{"compound": "L-Mg2NF", "method": "r2SCAN meta-GGA", "volumetric mass density [g/cm³]": 3.10, "decomposition energy ΔEd (compound minus competing phases) [meV/atom]": 4, "E_coh [eV atom⁻¹]": 4.29, "lab value": "density = 3.07 g/cm³ (tetragonal, X-ray density, powder X-ray diffraction)"}
{"compound": "Ca3Ir", "space_group": "Pm-3m", "system": "(310) surface", "method": "DFT (PBE)", "surface energy per unit area [J m⁻²]": 0.14}
{"compound": "US2O9", "space_group": "P-1", "method": "HSE06 hybrid DFT", "theoretical direct band gap [eV]": 4.77}
{"compound": "+1 charge state of ClV with tin in a side position and germanium in a back position in 3C-SiC strained by (+0.83, +2, −2)%", "method": "r²SCAN energies of spin-polarised determinants", "singlet–triplet gap (ES − ET) [eV]": 0.11}
{"compound": "MgPt7(111) slab", "space_group": "Fm-3m", "method": "DFT (PBE)", "surface energy per unit area [J m⁻²]": 1.46}
{"compound": "tris(dimethylamino)methoxysilane at 200 °C", "method": "PySCF (B3LYP, small basis)", "ΔE_rxn on oxide [eV]": -0.75, "log10 of the oxide selectivity": 9.68, "log10 of the fractional coverage of the slower surface": -9.20}
{"compound": "Li2MgO2", "space_group": "P-3m1", "method": "HSE06 hybrid DFT", "theoretical band-gap energy [eV]": 6.82}
{"compound": "zinc-blende GaP", "space_group": "F-43m", "method": "HSE06 hybrid DFT", "theoretical direct band gap [eV]": 2.72, "volumetric mass density [g/cm³]": 4.09, "decomposition energy ΔEd (compound minus competing phases) [meV/atom]": -453, "lab value": "smallest direct gap = 2.78 eV (E0 end point of the alloy series), density = 4.13 g/cm³ (zincblende, 300 K)"}
{"compound": "NaIrS2", "space_group": "R-3m", "method": "HSE06 hybrid DFT", "theoretical direct band gap [eV]": 2.29}
{"compound": "Rh3Sn3Ge4", "space_group": "Im-3m", "method": "r2SCAN meta-GGA", "ΔHf [eV atom⁻¹]": -0.28}
{"compound": "AlN, doped with 10^16.5 cm⁻³ Mg, grown at 1150 °C with anion share 1 and 10^−1 bar of hydrogen, annealed at 800 °C", "method": "Our DFT code (r²SCAN)", "remark": "hydrogen from H2 or its compound with the anion, whichever gives it the lower chemical potential", "Fermi energy εF at a temperature of 300 K [eV]": 0.265}
{"compound": "OV⁰ in 3C-SiC with C at a back site", "method": "VASP (PBE, k-mesh)", "zero-phonon energy E_ZPL [eV]": 0.9918, "total Huang–Rhys factor S": 1.76, "z component of the Stark dipole [D]": -0.387}
{"compound": "Cs3NaW2O8", "space_group": "P-3m1", "method": "r2SCAN meta-GGA", "clamped-ion permittivity ε∞ computed with the r2SCAN functional": 2.69}
{"compound": "LaNiBi2", "space_group": "P4/nmm", "method": "r2SCAN meta-GGA", "ΔHf [eV atom⁻¹]": -0.62}
{"compound": "GdYCu4", "space_group": "Imm2", "method": "r2SCAN meta-GGA", "largest site-resolved magnetic moment [μB]": 7.12, "magnetic polarization J [T]": 0.81, "magnitude of the spin polarization at the Fermi level [%]": 4}
{"compound": "KNaPo2", "space_group": "P63/mmc", "method": "r²SCAN+rVV10", "ΔHf [eV atom⁻¹]": -0.73}
{"compound": "AlSnTaO6", "space_group": "P42nm", "method": "r²SCAN+rVV10", "theoretical band-gap energy [eV]": 2.83}
{"compound": "GeO(SO4)", "space_group": "C2/c", "method": "an optimally tuned hybrid (PBE-based, with a spin-orbit correction)", "theoretical Eg^dir − Eg (optimally tuned hybrid) [eV]": 0.12}
{"compound": "Ba5Pd3Sn2", "space_group": "Cmcm", "method": "r²SCAN+rVV10", "ΔHf [eV atom⁻¹]": -0.61}
{"compound": "RhZnSb", "space_group": "Pnma", "method": "r2SCAN meta-GGA", "atomic volume [Å³ per atom]": 18.7}
{"compound": "Sm2Bi4O9", "space_group": "P21212", "system": "element: O, temperature: 1200, vacancies: 2", "method": "PET-OMat corrected by r²SCAN, by classical dynamics", "base-10 logarithm of the oxygen tracer diffusivity D* (or its upper bound) at 1200 K and 2% vacancies on the O sublattice, by MD using a DFT-corrected machine-learning potential [cm²/s]": -5.27, "log₁₀ of the 1200 K O ionic conductivity σ (O vacancy fraction 2%, may be an upper limit) [log₁₀ of S/cm]": 0.20, "O diffusion activation energy Ea (2% of O sites vacant, MD with a DFT-corrected MLIP) [eV]": 0.49}
{"compound": "Si: the Si(001) surface with 1 B, 1 Ge and 1 Si added, structure 4c62e3", "method": "Our DFT code (PBEsol)", "E_rel (start = 0) [eV]": -0.09}
{"compound": "Th3S2", "space_group": "I4/mmm", "method": "DFT (PBE)", "theoretical band-gap energy [eV]": 0.00}
{"compound": "LaBiCl6", "space_group": "P-6", "method": "HSE06 hybrid DFT", "theoretical direct band gap [eV]": 4.40}